{"formula": "Cd2Mn3O8", "sg": "C2/m", "xc": "G0W0@r2SCAN", "least direct gap within one spin by G0W0 from r2SCAN [eV]": 3.02, "splitting of the conduction edge between the spins by G0W0 from r2SCAN [eV]": 0.04, "band gap by G0W0 from r2SCAN [eV]": 2.85, "splitting of the valence edge between the spins by G0W0 from r2SCAN [eV]": 0.63}
{"formula": "orthorhombic KFeF4", "sg": "Cmc21, no. 36", "xc": "PBE", "net moment [μB/atom]": 0.00}
{"formula": "C15 CuBe2", "xc": "r2SCAN", "shear modulus [GPa]": 140.8, "Young's modulus [GPa]": 319}
{"formula": "Na2GeOS2", "sg": "Cmc21", "xc": "DD-r2SCANH with spin-orbit coupling", "calculated band gap [eV]": 5.01}
{"formula": "Sr2SiH", "sg": "P21/m", "xc": "r2SCAN", "net moment [μB/atom]": 0.00}
{"formula": "hexagonal LaThOF5", "sg": "P-6m2, no. 187", "xc": "r2SCAN", "energy of formation [eV/atom]": -4.41}
{"formula": "Th3P4-type La3Te4", "xc": "r2SCAN+rVV10", "density [g/cm³]": 6.84, "energy above competing phases [meV/atom]": 1, "cohesive energy [eV/atom]": 5.11, "states at Fermi level [per eV per atom]": 0.89}
{"formula": "trigonal Al2O3", "sg": "P-31c, no. 163", "measured": "Al2O3 (R-3c): volume = 8.47 Å³/atom (diffraction)", "xc": "HSE06", "volume [Å³/atom]": 8.6}
{"formula": "WOsB8", "sg": "Pmma", "xc": "PBE", "volume [Å³/atom]": 8.2}
{"formula": "ZnReF6", "sg": "P4/m", "xc": "r2SCAN", "calculated band gap [eV]": 2.21}
{"formula": "triclinic FeCrO3(PO4)", "sg": "P1, no. 1", "xc": "r2SCANh", "net moment [μB/atom]": 0.00}
{"formula": "cubic LaB6", "sg": "Pm-3m, no. 221", "measured": "bulk modulus = 163.2 GPa (single crystal, 300 K, from measured elastic constants, sound velocity)", "xc": "PBE", "bulk modulus [GPa]": 175}
{"formula": "orthorhombic K2NiF5", "sg": "Immm, no. 71", "xc": "r2SCAN+U", "density [g/cm³]": 2.62, "energy above competing phases [meV/atom]": 52}
{"formula": "DyB3O6", "sg": "P21/c", "xc": "HSE06", "remark": "4f levels left out", "calculated band gap [eV]": 6.57}
{"formula": "tetragonal CsRb2CuO2", "sg": "I4/mmm, no. 139", "xc": "HSE06", "calculated least direct gap [eV]": 2.68, "density [g/cm³]": 4.29, "energy above competing phases [meV/atom]": 28}
{"formula": "monoclinic BiBO3", "sg": "P21, no. 4", "xc": "HSE06", "calculated least direct gap [eV]": 4.35}